[r²SCAN] Hf3NbTi2N6 (space group C2/m): computed band gap = 0.00 eV
[PBEsol] HfVO4 (space group #65): lattice constant a = 6.527 Å, lattice parameter b = 6.589 Å, c-axis length = 3.081 Å, volumetric mass density = 7.356 g/cm^3, ⟨d_NN⟩ = 1.951 Å
[MACE-MPA-0 (machine-learned potential)] VCr2Sn (space group #40) (remark: without LO-TO splitting): highest Γ-point phonon frequency = 234 1/cm
[PBE] YFeTe3 (space group #221) (remark: doubtful): net magnetization = 0.53 μ_B/atom
[PET-OMAD-S+D3(BJ) (machine-learned potential)] 2H-gallium(III) antimonide, biaxially strained by -1% in the (0001) plane (remark: without LO-TO splitting): highest Γ-point phonon frequency = 230 1/cm; vs lab value: unstrained GaSb (zinc blende, F-43m): highest zone-centre phonon 225.6 cm⁻¹ (Raman scattering)
[r²SCAN] Ba4Zr3SnO12 (space group #123): electron effective mass = 0.59 m0
[PBEsol] TaRhCo2 (space group #123): Debye temperature derived from elastic moduli = 483.4 K
[r²SCAN] KLaHfTiO6 (space group F-43m), at 8 GPa: lattice constant a = 7.895 Å, volumetric mass density = 6.754 g/cm^3, ⟨d_NN⟩ = 2.108 Å, shortest K–neighbor distance in the first coordination shell = 2.792 Å, longest center-to-vertex distance in the K coordination polyhedron = 2.792 Å, volume change = -3.785 %